First-principles data

PtRu4 (P-3m1) | r2SCAN meta-GGA | volume: 13.9 Å3/atom
SnPdAuIn (P3m1) | DFT (PBEsol) | E_form: -0.37 eV atom⁻¹
Pd2AgSb (R-3m), pressure: 4.5 GPa | r2SCAN meta-GGA | density of states N(E) averaged over approximately EF ± 0.2 eV: 0.381 states/eV per atom
Al2ScBiO6 (I-42m) | PBEsol0 | computed band-gap energy: 4.44 eV
ScAl3O6 (Pm) | MACE-MPA-0 (machine-learned potential) | E_form: -3.07 eV atom⁻¹
phosphorus trioxide (P42/mcm) | PET-MAD-S 1.6 (machine-learned potential) | volume: 10.8 Å3/atom; vs experiment: P2O3 (P21/m): volume 16.60 Å³/atom (diffraction)
AgSbTeSe (R3m) | DFT (PBEsol) | E_form: -0.12 eV atom⁻¹
simple cubic tin | DFT (PBEsol) | crystallographic density Dx: 7.061 g/cm3 | avg. NN distance rNN: 3.034 Å | lattice parameter a: 3.034 Å | mean bond length between the Sn site and its 6 nearest neighbours: 3.034 Å; vs experiment: Sn (white tin (β, body-centred tetragonal), I41/amd): density 7.3 g/cm³
CrTaN2 (P4/mmm), under biaxial strain of +4.5% in the (001) plane | DFT-LDA | density of states N(E) averaged over approximately EF ± 0.2 eV: 0.486 states/eV per atom | mean Fermi velocity ⟨vF⟩: 5.808 10⁵ m/s | near-EF spin polarization: 7.39 % | highest spin moment of any atom: 2.382 μB
AuLa4LiO8 (Cmmm), +1.5% [001] uniaxial strain | DFT (PBEsol) | volume: 14.5 Å3/atom; vs experiment: unstrained AuLa4LiO8 (Cmmm): volume 14.80 Å³/atom (diffraction)
GdGaAl2O6 (Cm) | r²SCAN+rVV10 | magnetic moment: 0.70 μB/atom
thiospinel copper cobalt sulfide, pressure: 2.5 GPa | DFT (PBEsol) | density of states N(E) averaged over approximately EF ± 0.4 eV: 0.447 states/eV per atom
IrO2 (P42/mnm), -1% uniaxial strain along [110] | PET-OMat-S (machine-learned potential) | lowest optical phonon frequency at Γ (imaginary shown as negative): 166.8 cm^-1
AlGa2As3 (Imm2), under biaxial strain of +1% in the (001) plane | PBE0@PBE | computed smallest valence-to-conduction band gap at the same k-point: 2.160 eV
In3Cu2Au (P-3m1) | PET-OMat-S (machine-learned potential) | lowest optical phonon frequency at Γ (imaginary shown as negative): 32.73 cm^-1
Ga2BaH2 (P-3m1), -3% [0001] uniaxial strain | r2SCAN meta-GGA | volume: 17.1 Å3/atom; vs experiment: unstrained Ga2BaH2 (P-3m1): volume 17.40 Å³/atom (diffraction)